DFT results

[PBE] ZrPtGe (No. 216): calculated Eg = 1.18 eV
[PBEsol] In3PAs2 (No. 186): calculated Eg = 0.00 eV [measured: In3PAs2 (alloy, F-43m): band gap 0.7 eV (0 K, transmission edge and photoluminescence)]
[PBEsol] CsCl-type LaHg, +3% biaxial strain parallel to (001): calculated Eg = 0.00 eV
[HSE06] LaYO3 (P3m1), at 5 GPa: calculated Eg = 5.54 eV